{"compound": "NaLiHSiB3O8", "space_group": "P21/c", "method": "r2SCAN+rVV10", "calculated least direct gap [eV]": 6.01}
{"compound": "Mn₂Mo₃O₈", "space_group": "P6₃mc, #186", "system": "geometry optimized at the r²SCAN+U level", "method": "r2SCAN with its own U and V", "calculated band gap [eV]": 2.99}
{"compound": "hexagonal P₄O₁₀", "space_group": "R3c, #161", "method": "rVV10", "calculated least direct gap [eV]": 5.23}
{"compound": "TlCr₅Se₈", "space_group": "C2/m, #12", "method": "HSE06, corrected for spin-orbit coupling", "formation energy [eV/atom]": -0.83}
{"compound": "Co2SiO4", "space_group": "Pnma", "method": "DFT-HSE06", "net magnetic moment [μB/atom]": 0.21}
{"compound": "FeB-type ThSi", "method": "B3LYP", "volume [Å³/atom]": 25.5, "lab value": "volume = 24.08 Å³/atom (diffraction)"}
{"compound": "Zn₃In₂S₆", "space_group": "P3m1, #156", "system": "r2SCAN+rVV10 optimized structure", "method": "r2SCANh", "calculated band gap [eV]": 0.80, "lab value": "band gap = 2.8 eV (optical absorption)"}
{"compound": "beta-LiGaO₂", "system": "r2SCAN-D4 optimized structure", "method": "DFT-r2SCAN", "electronic permittivity": 3.11, "lab value": "electronic permittivity = 2.9 (along b, spectroscopic ellipsometry)"}